With r²SCAN, we obtain for HfO<sub>4</sub>Ti (No. 31) (at 20 GPa) a computed min. direct gap of 3.041 eV.
With SCAN, we obtain for KLiNb2O6 (R3m) (+0.8% biaxial strain in the (0001) plane) a computed min. direct gap of 2.489 eV.
In the lab, unstrained N4Si3 (P31c) shows an optical gap of 5.6 eV (powder, diffuse reflectance edge). Calculations on alpha-N<sub>4</sub>Si<sub>3</sub> (+3% biaxial strain in the (11-20) plane) with HSE06@PBE yield a computed min. direct gap of 6.076 eV.
Calculations on La<sub>2</sub>O<sub>6</sub>SrZr (No. 14) (on the lattice of BaLa2ZrO6) with HSE06@PBE yield a computed min. direct gap of 4.353 eV.
With revPBE, we obtain for Al<sub>2</sub>Ga<sub>2</sub>O<sub>8</sub>Sn (No. 12) (+1% uniaxial strain along [001]) a computed min. direct gap of 2.235 eV.
With GW (G₀W₀@PBE), we obtain for AsCaIMg (No. 25) (+2% biaxial strain in the (001) plane) a computed min. direct gap of 2.318 eV.
Calculations on a sheet of HfSeO (+1% biaxial strain in its plane) with PBEsol yield a computed min. direct gap of 1.684 eV.
With GW (G₀W₀@PBE), we obtain for Ge<sub>2</sub>Si<sub>3</sub>Sn (No. 156) (+1% biaxial strain in the (0001) plane, other dimensions held) a computed min. direct gap of 0.518 eV.
Calculations on quartz-type BO<sub>4</sub>P (No. 152) with PBEsol yield a computed min. direct gap of 7.190 eV.
In the lab, BN (hexagonal (layered), P63/mmc) shows a smallest direct gap of 6.42 eV (film, 300 K, photocurrent excitation spectroscopy). With GW (G₀W₀@PBEsol), we obtain for w-BN (P63mc) a computed min. direct gap of 10.14 eV.
Measurements on GaP (P63mc) find a band gap of 2.19 eV (nanostructure, film, 10 K, photoluminescence excitation). Calculations on wurtzite GaP (P63mc) (at 1.5 GPa) with HSE06 yield a computed min. direct gap of 2.275 eV.
When unstrained BaO3Ti (Pm-3m) is measured, the band gap is 3.41 eV (thermal gap from high-temperature equilibrium conductivity (above 600 C), conductivity minimum vs PO2). Calculations on BaO<sub>3</sub>Ti (No. 221) (on the lattice of PbTiO3) with PW91 yield a computed min. direct gap of 1.966 eV.